DFT results

beta-gallium sesquioxide (space group C2/m), biaxial ε∥ = +1.5%, (010) plane | DFT-PBEsol | E_strain: 4.784 meV/atom | average in-plane stress (tensile positive): 5.038 GPa
Ni5CuBi2 (space group Amm2) | rSCAN (remark: doubtful: it includes the strain energy of another functional's geometry) | enthalpy of formation: 0.21 eV/atom
CuIn5O8 (space group F-43m), +1.5% [001] uniaxial strain | DFT-r2SCAN | density of electronic states g(E) within roughly 0.4 eV on either side of the Fermi level: 0.205 states/eV per atom | E_strain: 0.861 meV/atom | uniaxial normal stress (compression negative): 1.503 GPa
tetragonal SrTiO3 (space group I4/mcm) | DFT-PBEsol | theoretical band-gap energy: 1.92 eV [observed: band gap 3.2 eV (single crystal, 4.2 K, spectroscopic ellipsometry)]
CaZn2O3 (space group C2) | DFT-PBEsol | theoretical band-gap energy: 1.64 eV
W2MoS3Se3, 2D slab, uniaxial strain of +2.4% in the sheet plane, transverse to the shortest primitive vector | HSE06@PBE | theoretical band-gap energy: 2.22 eV
tetragonal YC2 (space group I4/mmm) | DFT-PBEsol (remark: without LO-TO splitting) | highest phonon wavenumber at q = 0 (without LO–TO splitting): 1644 cm-1
ZrSi6C5Ge2 (space group R3m) | DFT-PBE | density of electronic states g(E) within roughly 0.4 eV on either side of the Fermi level: 0.224 states/eV per atom